DFT results

tetragonal HfAgGe$_2$ (P4/nmm, no. 129) by WC => density of states within about 0.2 eV of the Fermi level 0.410 states/eV per atom
rock-salt CoO (Fm-3m), +1.6% biaxial strain in the (110) plane by LDA (remark: not the ground state) => density of states within about 0.2 eV of the Fermi level 1.892 states/eV per atom, mean Fermi velocity 1.684 10⁵ m/s, spin polarisation near the Fermi level -65.95 %, largest spin moment on one atom 2.175 μB; vs experiment: unstrained CoO (rock salt, Fm-3m): ordered moment 3.7 μB (for Co)
tetragonal Hf$_4$PtPd (P4/mmm, no. 123), (001) in-plane biaxial strain of -0.75% by PBEsol => density of states within about 0.2 eV of the Fermi level 0.542 states/eV per atom, energy relative to the unstrained cell 1.288 meV/atom, mean in-plane stress, positive in tension -1.356 GPa
tetragonal Ta$_2$Co (I4/mcm, no. 140) by rMS-RPBEl => density of states within about 0.2 eV of the Fermi level 0.846 states/eV per atom
orthorhombic Ta$_3$W$_3$Ti$_2$ (Immm, no. 71), under an applied pressure of 16 GPa by HSE06 => density of states within about 0.2 eV of the Fermi level 0.659 states/eV per atom
rhombohedral BiNiO$_3$ (R3m, no. 160) by rSCAN => density of states within about 0.2 eV of the Fermi level 0.127 states/eV per atom, spin polarisation near the Fermi level 98.26 %, largest spin moment on one atom 1.021 μB; vs experiment: BiNiO3 (P-1): ordered moment 1.76 μB (for Ni, 5 K, neutron powder diffraction)
hexagonal TiFeSb (P6$_3$mc, no. 186) by PBEsol => density of states within about 0.2 eV of the Fermi level 0.796 states/eV per atom, spin polarisation near the Fermi level -59.09 %, largest spin moment on one atom 0.984 μB, magnetocrystalline anisotropy (positive for an easy axis) -0.040 meV/atom, magnetocrystalline anisotropy per volume (positive for an easy axis) -0.397 MJ/m³, orbital moment of the most magnetic element 0.034 μB
monoclinic Zr$_2$Au$_4$Mg$_3$ (C2/m, no. 12), keeping the Zr$_2$Au$_4$Zn$_3$ lattice by r2SCAN+SOC => density of states within about 0.2 eV of the Fermi level 0.508 states/eV per atom